[HSE06] monoclinic ZrS3 [P2_1/m, No. 11]: theoretical widest band gap in the vicinity of the Fermi level = 2.009 eV, theoretical HOMO-LUMO energy gap ΔEHL = 2.009 eV; vs expt.: optical gap = 2.2 eV (ZrSe3 type, optical absorption)
[PBEsol] tetragonal Ti2HfSi2 [P4/mbm, No. 127]: average volume per atom = 16 Å³/atom
[r2SCAN+SOC] monoclinic Bi4Ba3Li4 [C2/m, No. 12], neutral Bi vacancy (VBi) (6-fold site), 33-atom simulation cell: DOS near EF (about ±0.4 eV) = 0.164 states/eV per atom
[HSE06] Al5Sb3Te3 [Pmm2], neutral Te-on-Sb antisite (site 2 of 2), 44-atom cell: theoretical widest band gap in the vicinity of the Fermi level = 1.383 eV, theoretical HOMO-LUMO energy gap ΔEHL = 0.000 eV
[r²SCAN] orthorhombic SnMgCa [Pnma, No. 62]: lattice constant a = 7.868 Å, unit cell dimension b = 4.697 Å, c = 8.744 Å; vs expt.: a = 7.86, b = 4.66, c = 8.74 Å (on the paper's own axes)
[PBEsol] (100) orthorhombic NbTaN2 surface [Imm2, No. 44], d_slab = 8.7 Å: γ_surf = 3.6 J/m2
[EAM (force field)] orthorhombic Pt4NiCo3Fe4 [Imm2, No. 44]: average volume per atom = 12 Å³/atom
[r²SCAN] monoclinic TiZrGe2O8 [Cm, No. 8], neutral O vacancy (VO) (site 8 of 8), vs. pure elements, 36 atoms/cell (remark: doubtful: it includes the strain energy of another functional's geometry): E_form = 5.7 eV
[LDA] orthorhombic Ti2O3 [Immm, No. 71], P substitutional on O (PO) (site 1 of 2), 1 of 27 replaced (remark: doubtful: it includes the strain energy of another functional's geometry): substitution energy = 6.7 eV
[MACE-MPA-0 (machine-learned potential)] tetragonal Zn4VTi [P4/mmm, No. 123]: B0 = 102 GPa
[MACE-MPA-0 (machine-learned potential)] orthorhombic AuAgLa3 [Cmcm, No. 63]: average volume per atom = 29 Å³/atom
[PBEsol] monoclinic Al3In4P5Sb2 [Cm, No. 8]: B0 = 64 GPa